Simulation summary

## orthorhombic O₈Se₂VY (space group Aem2), (110) surface plane, terminated by O over O and O, from the bulk band edges
HSE06 results
ionization energy: 8.30 eV

## monoclinic S₄SiSnSr (space group P2₁/m), (001) surface plane, terminated by Sn over S, from the bulk band edges
r2SCAN results
ionization energy: 5.33 eV

## orthorhombic CFNSSn (space group Pnma), (011) surface plane, terminated by S over C, from the bulk band edges
r²SCAN+rVV10 results
ionization energy: 5.99 eV

## C14H16N2O8Zn (space group P-1), (010) surface, ending in O over 2 H, half a plane of H, O and CH, from the bulk band edges
HSE06 results
ionization energy: 7.19 eV

## hexagonal Ba₃NiO₉Sb₂ (space group P6₃/mmc), (0001) surface plane, terminated by half a layer of Ni over BaO₃, from the bulk band edges
HSE06 results
ionization energy: 6.07 eV

## monoclinic F₇RhSr₂ (space group P2₁/c), (10-2) surface plane, terminated by F over 2 F, F and F, from the bulk band edges
HSE06 results
ionization energy: 8.07 eV

## tetragonal Hg₂Mg₃Se₅ (space group I-4m2), (100) surface plane, terminated by Hg2Mg3Se5 over Hg2Mg3Se5, from the bulk band edges
r²SCAN+rVV10 results
ionization energy: 5.83 eV

## rhombohedral F₆NiSr (space group R-3m), (01-12) surface plane, terminated by F over 2 F, from the bulk band edges
r²SCAN+U results
ionization energy: 9.53 eV

## orthorhombic CaNb₂O₄ (space group Pbcm), (010) surface plane, terminated by Ca over 4 O, from the bulk band edges
HSE06 results
ionization energy: 1.96 eV

## skutterudite Co₂Ge₃S₃ (space group R-3), (01-12) surface plane, terminated by S over Ge, from the bulk band edges
r2SCAN results
ionization energy: 4.82 eV

## orthorhombic Ba₂Co₄La₂O₁₁ (space group Pmmm), (001) surface plane, terminated by 2 O over Ba, from the bulk band edges
r2SCAN results
ionization energy: 2.84 eV

## AlPSe3S (space group P1), (001) surface, ending in half a plane of P over SeS, from the bulk band edges
HSE06 results
ionization energy: 6.61 eV

## hexagonal BO₉Pr₃W (space group P6₃), (11-20) surface plane, terminated by Pr over Pr and 2 O, from the bulk band edges
HSE06 results
remark: 4f levels left out
ionization energy: 6.01 eV

## orthorhombic B₂O₄Sr (space group Pbcn), (010) surface plane, terminated by 2 O over 2 B, from the bulk band edges
HSE06 results
ionization energy: 7.70 eV

## orthorhombic CaO₃Sn (space group Imma), (101) surface plane, terminated by O over Sn₂O₂, from the bulk band edges
r2SCAN results
ionization energy: 6.23 eV
lab value: CaO3Sn (Pnma): ionisation energy 8.207 eV (film, 17 nm, in situ UPS)

## rock-salt PbTe (space group Fm-3m), (210) surface, ending in half a plane of PbTe over PbTe, from the bulk band edges
r²SCAN+rVV10 results
ionization energy: 4.78 eV
lab value: PbTe (Fm-3m): ionisation energy 5 eV (photoemission threshold)

## orthorhombic Cu₂S₂SeSi (space group Imm2), (010) surface plane, terminated by Cu over S, from the bulk band edges
HSE06 results
ionization energy: 5.24 eV

## orthorhombic Fe₂Se₂Tl (space group Cmcm), (021) surface plane, terminated by half a layer of Fe over Se, from the bulk band edges
HSE06 results
ionization energy: 4.32 eV

## Ca4MgTe5 (space group R-3m), (10-14) surface, ending in Te (out of CaTe) over Ca (out of CaTe), Te (out of CaTe), Ca (out of CaTe) and MgTe, from the bulk band edges
r²SCAN+rVV10 results
ionization energy: 5.59 eV

## LaAlO3 (space group Imma), (121) surface, ending in 2 O over O, from the bulk band edges
HSE06 results
ionization energy: 7.46 eV

## orthorhombic BaCuLaO₃ (space group Cmcm), (100) surface plane, terminated by BaCuLaO3 over BaCuLaO3, from the bulk band edges
r2SCAN results
ionization energy: 3.48 eV

## double perovskite La₂MgO₆Ti, (010) surface plane, terminated by 2 O over La, from the bulk band edges
HSE06 results
ionization energy: 7.18 eV

## hexagonal Ca₂IN (space group P6₃/mmc), (10-12) surface plane, terminated by half a layer of Ca over CaI, from the bulk band edges
HSE06 results
ionization energy: 4.14 eV

## monoclinic B₂Mg₃O₈Pd (space group C2/m), (100) surface plane, terminated by O over Mg, O and B, from the bulk band edges
HSE06 results
ionization energy: 7.59 eV

## alpha-PbO2-type F₂Mg, (010) surface plane, terminated by 2 F over Mg, from the bulk band edges
r2SCAN results
ionization energy: 9.36 eV

## hexagonal CsI₃Mn (space group P6₃/mmc), (10-11) surface plane, terminated by half a layer of I over Mn, from the bulk band edges
HSE06 results
ionization energy: 7.01 eV

## monoclinic Ca₄GaNbO₈ (space group P2₁/c), (10-1) surface plane, terminated by NbO₂ over Ca, from the bulk band edges
r2SCAN results
ionization energy: 6.41 eV

## cubic As₃Ga₄P (space group P-43m), (100) surface plane, terminated by half a layer of Ga over AsP, from the bulk band edges
HSE06 results
ionization energy: 5.03 eV

## triclinic Br₁₀Pr₆Ru (space group P-1), (001) surface plane, terminated by Br over Br, Br and Pr, from the bulk band edges
r²SCAN+rVV10 results
remark: 4f levels left out
ionization energy: 4.03 eV

## β-As₂Te₃ (space group R-3m), (01-111) surface plane, terminated by Te over As, from the bulk band edges
HSE06 results
ionization energy: 4.90 eV

## monoclinic Ag₂Al₂SSe₃ (space group C2), (001) surface plane, terminated by Ag over Se, from the bulk band edges
r2SCAN results
ionization energy: 5.87 eV

## orthorhombic CoNb₂O₆ (space group Pbcn), (010) surface plane, terminated by 6 O over Co, from the bulk band edges
HSE06 results
ionization energy: 7.96 eV